ZrInCl₄F (C2/m) was studied in HSE06, where its calculated E_g^dir equals 3.45 eV. Within the Bethe-Salpeter equation (on r2SCAN's bands), AgTlRb₂F₆ (Fm3̄m) is found to have a ΔE_ST of 104.2 meV and an E_b^BSE (lowest singlet exciton) of 0.704 eV. CdGeSiO₅ (C2/c) was studied in HSE06, where its calculated E_g^dir equals 3.98 eV, its ρ_calc equals 5.73 g/cm³ and its energy relative to competing phases equals 113 meV per atom. Within r2SCAN+rVV10, BiTl₃Cd (I4mm) is found to have a mean atomic volume of 28.6 Å3/atom. AlLuSi (P6̄m2) was studied in r2SCAN, where its mean atomic volume equals 18.8 Å3/atom. Within r2SCAN+rVV10, AlSBr (Pnma) is found to have a highest Γ-point phonon frequency without LO–TO splitting of 514 cm⁻¹, a dominant Raman peak position (120–400 cm⁻¹ window) of 217 cm⁻¹, a scattering efficiency S of the strongest band at Raman shifts from 120 to 400 cm⁻¹ of 354.8 10⁻⁹ per cm and steradian, a total Raman efficiency S_tot in the 120–400 cm⁻¹ window without LO lines of 477.2 10⁻⁹ per cm and steradian and an area of the dominant Raman band in the 120–400 cm⁻¹ window normalised to the whole-spectrum area of 45 %. Within PBEsol, harmonic, MnNaO₄ (I4₁/a) (element: Na) is found to have a lowest Γ-point optical phonon frequency (PBEsol, negative if imaginary) of 77 cm⁻¹, a PBEsol wavenumber of the highest mode at q = 0 with no LO-TO correction of 987 cm⁻¹, a lowest phonon frequency at cell-doubling q-points (PBEsol, negative if imaginary) of 35 cm⁻¹, a largest imaginary phonon frequency from PBEsol (shown as negative, 0 if none) of 0 cm⁻¹, an upper edge of the PBEsol phonon spectrum of 996 cm⁻¹ and an average phonon frequency (PBEsol) of 372 cm⁻¹. Within HSE06, Cs₃GeI₃Br₂ (Amm2) is found to have a calculated E_g^dir of 2.06 eV. Within r2SCAN, RuHfTe (F4̄3m) is found to have a formation energy of -0.72 eV/atom. Within r2SCAN+rVV10, Sb₃AsO₆ (R3̄m) is found to have a max. Brillouin FOM (n⁷p²/ρv) of 994.8 10⁻⁹ m² s/kg, a pressure dependence of the mean index of refraction d⟨n⟩/dP of 58.37 10⁻³ per GPa, a stress-optical constant C_max of 31.47 per TPa and a maximum acousto-optic figure of merit M_2 for longitudinal waves of 114.7 10⁻¹⁵ s³/kg. CdBe₄Pd (F4̄3m) was studied in r2SCAN, where its mean atomic volume equals 10.8 Å3/atom. Within r2SCAN, harmonic, MgF₂ (P3̄1m) is found to have a min. optical phonon freq. at Γ (DFT-r2SCAN, neg. if imag.) of 164 cm⁻¹, a highest Γ-point phonon frequency without LO-TO splitting (r2SCAN) of 475 cm⁻¹, a lowest cell-doubling phonon frequency (r2SCAN, negative if imaginary) of 118 cm⁻¹, a r2SCAN most negative phonon frequency (0 if no imaginary modes) of 0 cm⁻¹, a maximum phonon energy ħω_max (r²SCAN) of 622 cm⁻¹ and an average phonon frequency (r2SCAN) of 327 cm⁻¹. As measured, MgF2 (P42/mnm) has a highest zone-centre phonon of 515 cm⁻¹ (polarized Raman scattering at room temperature). Within r2SCAN, from the optical spectrum, PdPt₂Si (I4/mcm) is found to have a Drude plasma frequency of 2.86 eV. Within isotropic Eliashberg theory in PBEsol, In₂ZrSc₃N₂ (P3m1) is found to have a superconducting transition temperature from isotropic Eliashberg theory of 0.0 K. Within HSE06+D3, HgIBr (Cmc2₁) is found to have a calculated E_g^dir of 3.05 eV, a ρ_calc of 6.49 g/cm³ and an energy relative to competing phases of 12 meV per atom. In experiments on HgIBr (alloy, Cmc21), the band gap is 2.7 eV (approximate absorption edge from UV-vis diffuse reflectance). HgLi₂O₂ (I4/mmm) was studied in HSE06, where its calculated E_g^dir equals 4.55 eV. Within PBEsol, K5NaC6O18 (P1) is found to have a formation energy of -1.50 eV/atom. Within r2SCAN+rVV10, for one domain at 0 K, BaOHCl (P6₃mc) is found to have an abs(d_33) of 3.1 pC/N. Within r2SCAN with the coupling to phonons, IrMg₂H₃ (P4/mmm) is found to have a linear specific heat coefficient at the r2SCAN level of 1.50 mJ/(mol K²). CaSiN2 (Pca21) was studied in r2SCAN+rVV10, where its mean atomic volume equals 12.0 Å3/atom. As measured, CaSiN2 (Pbca) has a volume of 12.11 Å³/atom (150 K, diffraction). InI (P63/mmc) was studied in HSE06+D3, where its calculated E_gap equals 0.90 eV. delafossite AlAgO₂ (R3̄m) (gap: HSE06, wavelength: 532, thickness: 500) was studied in r2SCAN, where its calculated Kane energy E_P of the lowest direct interband transition equals 4.04 eV. BeOs₂ (I4/mmm) was studied in r2SCAN, where its mean atomic volume equals 11.9 Å3/atom. Within PBE, FeRuSi (P-3m1) is found to have a ρ_calc of 8.37 g/cm³, an energy relative to competing phases of 49 meV per atom, an E_coh per atom of 5.79 eV/atom and an electronic DOS g(E_F) of 0.55 per eV per atom.